Computed values

formula	symmetry	system	method	result	observed
(112̄0)-oriented ordered AlAs₀.₄Sb₀.₆ surface	R3m	4.2 Å thick film	SOGGA	CBM depth below vacuum 3.73 eV	-
D024 ZrPd3	P63/mmc	-	HISS	mean atomic volume 15.9 Å³ per atom	volume 15.74 Å³/atom (diffraction)
(001)-oriented C3 Nb2 Y2 surface	C2/m	10.9 Å thick film	GGA-PBEsol	E_vac − EF 3.61 eV	-
Ba2 Ga1 In1 Sn2 Sr1	P1	-	MACE-MPA-0 (machine-learned potential)	GH 15.25 GPa; Young's modulus (Voigt–Reuss–Hill average) 38.60 GPa; maximum phonon frequency at Γ (simulation cell) 173.5 cm⁻¹; Ba₃InGaSn₂–Sr₃InGaSn₂ mixing energy (Imm2 endmembers as reference) 10.47 meV per atom; Voigt-Reuss-Hill Poisson ratio ν_VRH 0.266; longitudinal sound velocity vl (polycrystalline) 3.021 km s⁻¹	-
P1 Si1	R3̄m	2D sheet, 1 layer thick	HSE06+D3	theoretical electronic band gap 2.47 eV	bulk P1 Si1 (Cmc21): band gap 1.71 eV
Al1 Mg2 Zn3	R3̄m	neutral Mg vacancy defect, 24 atoms per supercell	WC	density of states N(E) averaged over approximately EF ± 0.4 eV 0.318 states/eV per atom	-
H6 Lu1 Na1 Ru1	F4̄3m	substitutional Sc impurity at the Lu site, 1 out of 4	r²SCAN	cell length a 6.848 Å; average bond length at the dopant site (12 nearest neighbors) 2.391 Å; ΔV_atom/V_atom -1.666 %	-
(112̄0)-oriented In1 Mg1 N2 Ti4 surface	P6̄m2	7.6 Å thick film	HISS	E_vac − EF 3.40 eV	-